Calculated properties

Formula; Space group; Method; Result; expt.
ZnMnF4; Pnc2; r2SCAN+U; mean electron mass 0.50 m_e; -
tetragonal Cu2Y2O2TeSe; #99; r2SCAN; "mean Bader basin volume (Y) 13.7 Å³; mean Bader basin volume (Cu) 13.7 Å³; mean Bader basin volume (O) 13.0 Å³; mean Bader basin volume (Te) 33.0 Å³; mean Bader basin volume (Se) 26.1 Å³"; -
monoclinic Cu3TeS2; #12; r2SCAN; "field gradient Vzz (Te) 54.8 ×10²¹ V/m²; field gradient's asymmetry (Te) 0.15"; -
SrCu9Al4; I4/mcm; r2SCAN; "width of hyperbolic range 0.00 eV; mean interband ε2 from 800 to 2500 nm 49"; -
Zr3NiIr2Al3; P-62m; r2SCAN; "colour CIELAB (L*) 79; colour CIELAB (a*) -5; colour CIELAB (b*) 3; colour CIELAB (C*) 6"; -
C8H12ClNO6; P-1; r2SCAN+rVV10; "electron mass (at 4° from [101]) 13 m_e; electron mass (at 17° from the normal to the ac plane) 22 m_e; electron mass (at 15° from [1−1−1]) 47 m_e"; -
orthorhombic ZrB (zirconium boride); #62; r2SCAN; "colour CIELAB (L*) 71; colour CIELAB (a*) 0.00; colour CIELAB (b*) 0.00; colour CIELAB (C*) 0.00"; -
monoclinic NpSe2I2; #12; r2SCAN+rVV10; volume 35.9 Å³/atom; -
rhombohedral Ni3AuBi8 intermetallic; #148; r2SCAN; "unscreened plasma energy of free electrons 3.83 eV; least unscreened plasma energy over polarisations 3.78 eV; lowest plasmon 15.35 eV; plasmonic quality −ε1/ε2 at 633 nm 0.43; sunlight absorbed by an opaque piece 29 %; daylight through a 10 nm film 14 %"; -
orthorhombic SrIrAl4 intermetallic; #63; r2SCAN; "permittivity at 633 nm (ε1) -8.7; permittivity at 633 nm (ε2) 15"; -
ScMgRhPd; F-43m; r2SCAN; "permittivity at 633 nm (ε1) -7.6; permittivity at 633 nm (ε2) 12"; -
orthorhombic ordered Rb0.75Na0.25Pb; #63; r2SCAN; theoretical least direct gap with spin-orbit coupling 0.73 eV; -
tetragonal Rb2TeBr2Cl4; #87; r2SCAN+rVV10; "quadrupole coupling size (Cl) 31.4 MHz; highest NQR line (Cl) 15.7 MHz"; -
hexagonal MoTe2 (molybdenum telluride); #187; r2SCAN+rVV10; "theoretical least direct gap slope with log volume -0.91 eV; hydrostatic bulk modulus 24.0 GPa"; MoTe2 (P63/mmc): bulk modulus 39.4 GPa (by x-ray diffraction under pressure, on a powder)
trigonal Na3AmBi2 intermetallic; #164; r2SCAN+rVV10; largest spin moment within a sphere 6.56 μB; -
orthorhombic SrAl4Te7 (strontium aluminum telluride); #31; r2SCAN+rVV10 shifted to the HSE06 gap; "refractive index at 589 nm (along a) 2.90; refractive index at 589 nm (along b) 2.79; refractive index at 589 nm (along c) 2.80"; -